Calculated properties

C₃I₆ (#2); HSE06+D3(BJ); electron band mass 0.94 mₑ
Ru₃Rh₂Co₇ (#156); DFT-PBEsol; density of states within about 0.4 eV of the Fermi energy 1.135 states/eV per atom; spin polarization near the Fermi level -13.33 %; maximum local spin moment 1.817 Bohr magnetons
Ir₅Au (#65); DFT (r2SCAN); volume 14.8 Å³/atom
1T-NbSe₂ (#164); GFN1-xTB (tight binding); density of states within about 0.2 eV of the Fermi energy 1.214 states/eV per atom; Fermi-surface average of vF 2.042 10⁵ m/s; shear modulus (VRH average) 29.33 GPa; polycrystalline Young's modulus (Hill) 77.39 GPa; E − E_2H -19.77 meV atom⁻¹; Poisson's ratio (Voigt–Reuss–Hill average) 0.319
wurtzite InAs, uniaxial [0001] strain of +1%; PBE0; volume 28.4 Å³/atom [experimental value: unstrained InAs (F-43m): volume 27.79 Å³/atom (diffraction)]
AuCuBr₆ (#148), (0001) plane strained biaxially by -3%; PET-OMat-S (machine-learned potential); strain energy per atom 2.648 meV atom⁻¹; half-trace of the in-plane stress tensor (compression negative) -0.520 GPa
Sc₂SbPO₆ (#160); SevenNet-0 (machine-learned potential); incompressibility 63 GPa
TaZrInAl (#99); DFT-PBEsol (remark: without LO-TO splitting); top zone-centre optical mode 328 1/cm
GdAsSO₂ (#8); DFT (r2SCAN); maximum local spin moment 6.727 Bohr magnetons
Ti₄PbSiN₂ (#10); HISS; density of states within about 0.2 eV of the Fermi energy 0.337 states/eV per atom
β-CoGa, external pressure of 5 GPa; DFT (r2SCAN); density of states within about 0.2 eV of the Fermi energy 0.595 states/eV per atom; Fermi-surface average of vF 2.717 10⁵ m/s
Sr₂AsCl (#166); hybrid DFT (HSE06); incompressibility 29 GPa